First-principles data

Compound & Symmetry & Functional & Result & expt. \\
\hline
europium hexaboride & Pm3̄m & DFT-PBE & unit-cell edge length a 4.154 Å & a = 4.184 Å (CaB6 type, single crystal, X-ray diffraction) \\
chalcopyrite copper iron sulfide & - & DFT (LDA) & unit-cell edge length a 5.035 Å; lattice constant c 10.024 Å & a = 5.27, c = 10.39 Å (E1_1 type) \\
GdRh₂Si₂ & I4/mmm & rVV10 & unit-cell edge length a 4.100 Å; lattice constant c 10.083 Å & a = 4.042, c = 9.986 Å (ThCr2Si2-type tetragonal, powder X-ray diffraction) \\
L21 Co₂MnSn & - & HSEsol & unit-cell edge length a 6.061 Å & a = 5.989 Å (L2_1 (Heusler)) \\
D024 ZrPd₃ & - & vdW-DF2 & unit-cell edge length a 5.845 Å; lattice constant c 9.622 Å & a = 5.612, c = 9.235 Å (DO24) \\
Ti₂Ag & I4/mmm & rVV10 & unit-cell edge length a 2.937 Å; lattice constant c 12.166 Å & a = 2.96, c = 11.85 Å (MoSi2 type (C11b), converted to the accepted unit cell) \\
chalcopyrite copper indium telluride & - & BLYP & unit-cell edge length a 6.444 Å; lattice constant c 12.945 Å & a = 6.184, c = 12.371 Å (X-ray diffraction) \\
LiAlO2 & P41212 & revPBE+D3 & unit-cell edge length a 5.143 Å; lattice constant c 6.259 Å & a = 5.159, c = 6.27 Å (gamma, tetragonal, 345 K, powder neutron diffraction) \\
neodymium tetraboride & P4/mbm & DFT-PBEsol & unit-cell edge length a 7.193 Å; lattice constant c 4.088 Å & a = 7.217, c = 4.102 Å (tetragonal) \\
tetragonal CeC2 & I4/mmm & vdW-DF3-opt2 & unit-cell edge length a 3.740 Å; lattice constant c 6.299 Å & a = 3.878, c = 6.488 Å (diffraction) \\
NbNi₃ & Pmmn & r²SCANh & unit-cell edge length a 4.203 Å; cell length b 5.038 Å; lattice constant c 4.498 Å & a = 4.26, b = 5.116, c = 4.565 Å (diffraction, on the paper's own axes) \\
monoclinic dicopper tin trisulfide & - & r²SCAN+D4 & unit-cell edge length a 6.615 Å; cell length b 11.453 Å; lattice constant c 6.636 Å; lattice angle β 109.65 deg & a = 6.653, b = 11.537, c = 6.665 Å (single crystal, single-crystal X-ray diffraction, on the paper's own axes) \\